DFT results

monoclinic ZrO₂ (001) surface, thickness t = 8.0 Å; GGA-PBE (remark: doubtful: the cells may differ in a second way, such as a distortion that only some of them made, so their differences needn't come from the stated change); E_vac − E_VBM 7.11 eV
zinc-blende CdTe (F-43m), (110) surface, 11.7 Å film; RPBE; E_vac − E_VBM 5.21 eV [measured: ionisation energy = 5.78 eV ((110) face)]
BiSbTe₃ (P2/m), 2D sheet, 1-layer; vdW-DF-cx; E_vac − E_VBM 5.21 eV
alpha-quartz BeF₂ (0001) surface, thickness t = 7.0 Å; GGA-PBE; E_vac − E_VBM 8.94 eV
MgCdSSe (P3m1), (11-20) surface, 12.5 Å film; revPBE; E_vac − E_VBM 5.79 eV
ordered Sb₂Se₁.₅S₁.₅, 2D sheet; DFT-LDA (remark: doubtful); E_vac − E_VBM 5.41 eV
Hg₃S₂Se (010) surface (Cm), thickness t = 6.3 Å; PBE+D3; E_vac − E_VBM 5.50 eV
ScYN₂, slab model of the (112̄0) surface, thickness ≈ 8 Å, Bi substituted for the outermost Sc; GGA-PBEsol; E_vac − E_VBM 3.17 eV
BiSbSeTe₂ (R3m), 2D sheet, 1-layer; optB86b-vdW (remark: doubtful); E_vac − E_VBM 5.23 eV
CaZn₂As₂ (101̄1) surface (P3̄m1), thickness t = 9.7 Å; GGA-PBEsol; E_vac − E_VBM 4.69 eV
Hf2ZrS6, sheet; HSE06@PBE; E_vac − E_VBM 6.98 eV
Sb, slab model of the (0001) surface, thickness ≈ 11 Å, Bi substituted for the outermost Sb; GGA-PBE; E_vac − E_VBM 4.00 eV
K2MgH2F2 (I4/mmm), (001) surface, 19.9 Å film; GGA-PBEsol; E_vac − E_VBM 4.26 eV
rutile TiO₂ (110) surface (P4₂/mnm), thickness t = 6.5 Å; DFT-LDA; E_vac − E_VBM 7.83 eV [measured: ionisation energy = 8 eV ((110) face)]
ordered AlP₀.₅As₀.₅ (112̄0) surface (R3m), thickness t = 7.9 Å; rSCAN; E_vac − E_VBM 5.89 eV
BaGa₂As₂ (010) surface (P2₁/c), thickness t = 4.9 Å; HSE06@PBE; E_vac − E_VBM 3.70 eV